Crystal	Symmetry	Case	measured	Theory	Remark	Magnetization M [Bohr magnetons per atom]
Mn5Se8	C2/m	-	-	PBEsol	-	0.17
L10 GaMn	P4/mmm	-	-	LDA	-	1.12
Al2CuTlO4	P-6m2	-	-	PBE	-	0.02
VNbC2	P-6m2	at 10 GPa	-	LDA	-	0.00
NiPt2Fe3	P4/mmm	-	-	PBEsol	not the ground state	1.67
RhCo	P4/mmm	at 6 gigapascals	-	PBEsol	-	0.90
Cr5Te8	C2/m	-	CrTe1.6 (alloy, C2/m): saturation moment per atom 0.9231 μB (saturation magnetization)	PBEsol	-	0.64
RhCoRu2	Pmm2	-	-	PBEsol	not the ground state	0.24
bcc Fe	Im-3m	body-centred cubic before optimization	saturation moment per atom 2.22 μB (from saturation magnetisation)	PBEsol	-	2.11
Cu3Ir3Mn2	P-4m2	at 15 gigapascals	-	WC	-	0.76
MgCo	P-6m2	-	-	PBE	-	0.65
CuCs2F6	Fm-3m	under biaxial strain of -4.5% in the (001) plane	-	rSCAN	-	0.11
Bi2VCr	P-3m1	-	-	WC	-	1.23
TlEuSSe	R3m	-	-	revPBE	-	1.53
BiCrO3	R32	-3% uniaxial strain along [0001]	unstrained BiCrO3 (C2/c): saturation moment per atom 0.01 μB (in a saturating field, approximate weak net moment of antiferromagnet, below 120 K)	PBEsol	-	0.60
NiPd	P-6m2	-	-	SCAN	-	0.61
CoCu3	R-3m	-4.5% biaxial strain in the (11-20) plane	-	WC	-	0.37
BaV3O8	P21/m	-	-	PBE+U	-	0.08
TiNbO4	P4/mmm	uniaxially strained by +1.6% along [001]	-	PBEsol	-	0.16
Rb2Bi2Fe2O7	P-3m1	-	-	PBE+U	-	0.00
NbHf2TiO8	Cmmm	ε_biax = +2.4% in the (001) plane, all other strains zero	-	PBEsol	-	0.08
Ba2HgFeS4	P4/mmm	+0.5% biaxial strain in the (110) plane	-	PBEsol	-	0.40
CoAg	P3m1	-1.5% biaxial strain in the (0001) plane, other dimensions held	-	PBEsol	-	0.84
NaBiRu2O6	P4mm	-	-	PBE	doubtful	0.05
Au2NiPt	P2/m	at the lattice parameters of PtPdAu2	-	PBE	-	0.17
H2MnO2	-	2D slab, -1% equibiaxial in-plane strain	-	r2SCAN	-	1.00
CuVCl2F	C2/m	-	-	BLYP	-	0.00
RuCrN2	P3m1	on the lattice of RuWN2	-	PBEsol	-	0.41
MoZr2HfO8	P-4m2	-	-	PBE	-	0.17
TaMnSe2Te2	P-6m2	-	-	LDA	not the ground state	0.43
Al16Co7Sc6	Fm-3m	-	-	PBE	-	0.00
AuNi	P4/mmm	-	-	PBE	-	0.19